compound & symmetry & case & experiment & theory & remark & result \\
\hline
triclinic Sr5Bi3O12 & P-1, triclinic & - & - & G0W0 from r2SCAN & - & narrowing of the bands at the Fermi level by G0W0 from r2SCAN -25 %; occupied bandwidth by G0W0 from r2SCAN 0.54 eV; quasiparticle weight Z at the Fermi level by G0W0 from r2SCAN 0.55 \\
monoclinic Cs4Ag2Te3 & Pm, monoclinic & - & - & r2SCAN+rVV10 & - & volume 47.2 Å³ per atom \\
Sc3CoC4 & Immm & spin-orbit: if heavy & - & linear response in r2SCAN & - & electron-phonon coupling λ in r2SCAN, with any correction for spin-orbit coupling 0.39 \\
marcasite-type RuTe2 & Pnnm, orthorhombic & temperature: 600, bands: hse06, carriers: electrons, doping: 19 & - & phonons at Γ and the response to a field (r2SCAN) & - & static permittivity, as AMSET was given it 24.0; polar phonon's effective energy 29 meV \\
orthorhombic La2MgO4 (1 0 0) & Cmce, orthorhombic & - & - & r2SCAN & - & surface energy 1.06 J/m² \\
rhombohedral ordered Mg0.625Zn0.375Se2 (01-12) & R-3, rhombohedral & - & - & r2SCAN+rVV10 & - & surface energy 0.49 J/m² \\
hexagonal Ti6Si2B (21-30) & P-62m, hexagonal & - & - & r2SCAN & - & surface energy 2.52 J/m² \\
rhombohedral BaAgP3 (10-11) & R-3m, rhombohedral & - & - & LDA & perhaps lowered by a distortion & surface energy 0.37 J/m² \\
orthorhombic LaScTe3 & Pnma, orthorhombic & temperature: 600, bands: hse06, carriers: electrons, doping: 19 & - & strained cells' stresses (r2SCAN) & - & longitudinal modulus, as AMSET was given it 80 GPa \\
Er3AsSeS & Imm2 & - & - & r2SCAN+rVV10 & - & contrast of the reflectance between polarisations at 633 nm 4 points; redness a* less yellowness b* 44 \\
tetragonal ordered Mg0.5Zn0.5S & I-42d, tetragonal & temperature: 300, mass of: Zn, mass: 24.3 & - & Boltzmann equation in r2SCAN, with Zn's mass set to 24.3 & - & share of the lattice thermal conductivity that is tunnelling between modes at 300 K by the Boltzmann equation in r2SCAN, with one element's mass changed 1.39 %; share of the heat-carrying phonons' scattering that is by four-phonon collisions at 300 K by the Boltzmann equation in r2SCAN, with one element's mass changed 12.6 %; free path beyond which half of the heat is carried at 300 K by the Boltzmann equation in r2SCAN, with one element's mass changed 104.1 nm; lattice thermal conductivity along a at 300 K by the Boltzmann equation in r2SCAN, with one element's mass changed 30.92 W/(m K); lattice thermal conductivity along b at 300 K by the Boltzmann equation in r2SCAN, with one element's mass changed 30.92 W/(m K); lattice thermal conductivity along c at 300 K by the Boltzmann equation in r2SCAN, with one element's mass changed 31.96 W/(m K) \\
monoclinic ordered ZnGe0.5Si0.5N2 & P2_1, monoclinic & - & - & G0W0 from r2SCAN, before the exciton & - & calculated band gap by G0W0, before the exciton 4.45 eV \\
VO & Pbcm & - & - & r2SCAN & - & calculated band gap 1.67 eV \\
Ag3GeS4 & I-42m & - & - & r2SCAN+rVV10 & - & formation energy -0.21 eV per atom \\
tetragonal GaGe2 & I4_1/amd, tetragonal & - & - & r2SCAN & - & shear modulus 24 GPa; Young's modulus 63 GPa \\
rhombohedral K2Ba6Cd7Sn9Ge30 (12-32) & R3, rhombohedral & - & - & r2SCAN+rVV10 & may be polar & surface energy 0.78 J/m² \\
wurtzite BeO & - & - & - & r2SCAN & - & hydrostatic piezoelectric coefficient 0.1 pC/N; least principal strain coefficient in a field along the polar axis -0.4 pC/N; largest piezoelectric shear coefficient 0.8 pC/N; largest coupling of a shear thickness vibration 0.2 %; sensing figure of a clamped film 3.1 GV/m \\
trigonal InMoN2 & P3m1, trigonal & - & - & PBEsol & - & bulk modulus 157 GPa \\
cubic LuZrPd6 & Fm-3m, cubic & spin-orbit: if heavy & - & Ziman's formula (on r2SCAN's electron-phonon coupling, with PBEsol's spin-orbit correction) & - & rise of the phonon-limited resistivity with temperature at 300 K in r2SCAN, with any correction for spin-orbit coupling 0.358 % per K \\
rhombohedral ordered HgW1.5Mo0.5Se3S & R-3m, rhombohedral & - & - & r2SCAN+rVV10 & - & magnetic moment 0.00 μB per atom \\
ZnAl2GeSb4 & I-42m & (114) surface & - & r2SCAN & - & surface energy 0.68 J/m² \\
monoclinic CuRuO2 & P2_1/m, monoclinic & - & - & r2SCAN+U & - & formation energy -0.86 eV per atom \\
monoclinic ScOF & P2_1/m, monoclinic & - & ScOF (P21/c): volume = 11.46 Å³/atom (diffraction) & r2SCAN & - & volume 11.4 Å³ per atom \\
monoclinic VMn5Al2Si10 & C2, monoclinic & - & - & r2SCAN & - & calculated least direct gap 0.27 eV \\